Computed values

Calculations on Mg2TiRh4In (P4/mmm) with DFT-PBEsol yield a cell volume per atom of 14.8 Å³/atom. Calculations on BiIn2ScTe6 (Cm) with rVV10 yield a cell volume per atom of 33.4 Å³/atom. Calculations on InNbCu4 (F-43m) with PBEsol+SOC (remark: doubtful: a missing or small moment may come from starting with too little spin, or none) yield a density of electronic states g(E) within roughly 0.2 eV on either side of the Fermi level of 1.202 states/eV per atom and a highest spin magnetic moment among all atomic sites of 0.002 μB. With DFT-r2SCAN, we obtain for LiPS (P2_1/m) a cell volume per atom of 18.9 Å³/atom. With DFT-PBEsol, we obtain for Mg2Si (Fm-3m) (+1% biaxial strain in the (001) plane) (remark: without LO-TO splitting) a maximum zone-center phonon frequency (no LO-TO splitting) of 274 cm^-1. In the lab, unstrained Mg2Si (Fm-3m) shows a highest zone-centre phonon of 267 cm⁻¹ (at 300 K). With DFT-r2SCAN, we obtain for IrPtNi2Ge2 (P4mm) a density of electronic states g(E) within roughly 0.2 eV on either side of the Fermi level of 0.456 states/eV per atom, an orientationally averaged unscreened plasma frequency of 3.531 eV, a ħω_p,ab of 3.531 eV, a free-carrier plasma energy in the c direction of 3.532 eV, a ρ × λ (directional average) of 16.38 10⁻¹⁶ Ω m² and an in-plane ρλ product of 16.96 10⁻¹⁶ Ω m². With SCAN+rVV10, we obtain for Mg2MoWSe8 (C2) a cell volume per atom of 24.8 Å³/atom. Calculations on HfNb2O4 (I4_1/amd) (on the lattice of HfV2O4) with DFT-PBEsol yield a lowest Γ-point phonon frequency excluding acoustic modes (imaginary reported as negative) of -220.1 cm^-1. With MACE-MPA-0 (machine-learned potential), we obtain for Ag2HgGeTe4 (I-4) (-1.5% biaxial strain in the (001) plane) a strain energy of 1.407 meV per atom and a mean in-plane stress (negative in compression) of -0.440 GPa. Calculations on BaNi2Cu3 (P6/mmm) with DFT (LDA) yield a ΔH_f of 0.02 eV/atom. Calculations on WOF3 (Cmcm) (+2.4% biaxial strain in the (100) plane, other dimensions held) with r²SCAN+rVV10 yield a lowest Γ-point phonon frequency excluding acoustic modes (imaginary reported as negative) of 102.6 cm^-1. With DFT (LDA), we obtain for Sr2IrRuFe2Sn4 (C222) a net magnetization of 0.32 μ_B/atom. Calculations on TiVSn2O8 (Immm) with DFT-HSE06 yield a highest Γ-point phonon frequency of the simulation cell of 808.4 cm^-1 and a highest spin magnetic moment among all atomic sites of 0.874 μB. With LDA (VWN), we obtain for ScZrRuPt (F-43m) (+1% biaxial strain in the (001) plane) a density of electronic states g(E) within roughly 0.2 eV on either side of the Fermi level of 0.699 states/eV per atom and an average Fermi velocity of 4.542 10⁵ m/s. With PBE0, we obtain for ordered Mg0.2Cd0.8S (R3m) (-3.6% biaxial strain in the (11-20) plane, other dimensions held) a calculated direct band gap of 3.152 eV, a strain energy of 29.04 meV per atom and a mean in-plane stress (negative in compression) of -5.547 GPa. With PBEsol on HSE06 bands with spin–orbit coupling, we obtain for rock-salt CdS (Fm-3m) (-1% biaxial strain in the (001) plane) a spherically averaged electron mobility μ_n (300 K) of 197.0 cm2/V·s, a mean electron mobility in the plane of strain at 300 K of 189.8 cm2/V·s, a μ_e at 300 K (⊥ strained plane) of 211.6 cm2/V·s, a one-third of the trace of the hole mobility tensor at 300 K of 34.40 cm2/V·s, an average hole mobility in the strained plane at 300 K of 49.04 cm2/V·s and a μ_h,⊥ (⊥ to strained plane, T = 300 K) of 5.103 cm2/V·s. As measured, unstrained CdS (P63mc) has an electron mobility of 0.034 m²/(V s), or 340 cm²/(V s) (300 K, pure) and a hole mobility of 0.005 m²/(V s) (300 K, pure).